Simulation summary

compound & space group & system & theory & remark & result & expt. \\
\hline
TaCoGe & P4/nmm, tetragonal & +0.75% uniaxial strain along [001] & r2SCAN & - & ⟨ε_⊥⟩ -0.253 % & - \\
CaTiF6 & Fm-3m, cubic & - & WC & - & calculated bandgap 4.88 eV & - \\
Mg2TaN3 & C2/m, monoclinic & - & optB88-vdW & doubtful: it includes the strain energy of another functional's geometry & energy relative to the C2/c phase -8.35 meV atom⁻¹ & - \\
CsCdP & P63/mmc, hexagonal & - & GAM & - & E_f -0.12 eV per atom & - \\
InGaAlP3 & Cmc21 & - & r2SCAN & - & E_f -0.53 eV per atom & - \\
ZrSeTe & C2/m, monoclinic & - & r2SCAN+rVV10+SOC & - & DOS within ~0.2 eV of E_F 0.111 states/eV per atom & - \\
Ta2MoSi2 & P4/mbm, tetragonal & - & r2SCAN+SOC & - & DOS within ~0.2 eV of E_F 0.517 states/eV per atom & - \\
MgZn2S3 & P-4m2, tetragonal & - & LDA & doubtful: it includes the strain energy of another functional's geometry & E_f -1.08 eV per atom & - \\
K3AgBr2 & I4/mmm, tetragonal & - & MACE-MPA-0 (machine-learned potential) & - & Hill shear modulus 5.49 GPa; aggregate Young's modulus Y (VRH) 14.13 GPa; c11 20.17 GPa; c12 11.71 GPa; c13 4.40 GPa; c33 19.08 GPa & - \\
AlAsO4 & I-4, tetragonal & +3% biaxial strain in the (001) plane & MS-PBEl & - & atomic volume 17.7 A^3/atom & unstrained AlAsO4 (P3121): volume = 13.63 Å³/atom (293 K, diffraction) \\
Ti3AlCN & P-3m1, trigonal & - & PBEsol & - & bulk modulus K 176 GPa & Ti3AlCN (MAX 312, P63/mmc): bulk modulus = 219 GPa (anvil cell compression) \\
L10 NiFe & P4/mmm, tetragonal & - & optPBE-vdW & - & lowest zone-center optical phonon frequency (negative if imaginary) 194.7 cm^-1 & - \\
MgZn2O3 & I-4m2, tetragonal & -2.25% biaxial strain in the (110) plane & HSE12s & - & calculated minimum direct energy gap 3.565 eV & MgZn2O3 (alloy, P63mc): band gap = 3.99 eV (film, optical transmission) \\
B2 AlRu & - & - & LDA & - & DOS within ~0.4 eV of E_F 0.740 states/eV per atom; Hill shear modulus 119.2 GPa; aggregate Young's modulus Y (VRH) 305.2 GPa; c11 358.3 GPa; c12 169.1 GPa; c44 139.1 GPa & shear modulus = 106 GPa (polycrystal, experimental column of Table 8), Young's modulus = 267 GPa \\
La2AgCu & P4/mmm, tetragonal & - & r2SCAN & without LO-TO splitting & maximum zone-center phonon frequency (no LO-TO splitting) 108 cm^-1 & - \\
LiAlTe2 & P-3m1 & - & SCAN+rVV10 & - & CBM effective mass 0.28 m0 & - \\
In3AlP3Sb & Cm, monoclinic & - & r2SCAN & - & atomic volume 26.4 A^3/atom & - \\
Sc3CoAl3Si2 & P-62m, hexagonal & - & MACE-MPA-0 (machine-learned potential) & - & bulk modulus K 111 GPa & - \\
WTaNbRu3 & P4mm & - & PBEsol+SOC & - & DOS within ~0.2 eV of E_F 0.870 states/eV per atom & - \\
Ag3AsSe4 & P-43m, cubic & - & r2SCAN & - & atomic volume 26.2 A^3/atom & - \\
CaSnSi2O7 & C2, monoclinic & - & DD-RSH-CAM & - & calculated bandgap 7.78 eV & - \\
Ga3AlAs2Sb2 & Cmm2 & - & r2SCAN & doubtful & CBM effective mass 0.14 m0 & - \\
BaCaZnS3 & Cmcm & - & r2SCAN & - & total (electronic + ionic) dielectric constant 12.0 & - \\
Ti2CuAl9 & P-3m1, trigonal & - & PET-OMat-S (machine-learned potential) & - & Hill shear modulus 48.92 GPa; aggregate Young's modulus Y (VRH) 125.8 GPa; c11 177.4 GPa; c12 62.46 GPa; c13 62.24 GPa; c33 152.4 GPa & - \\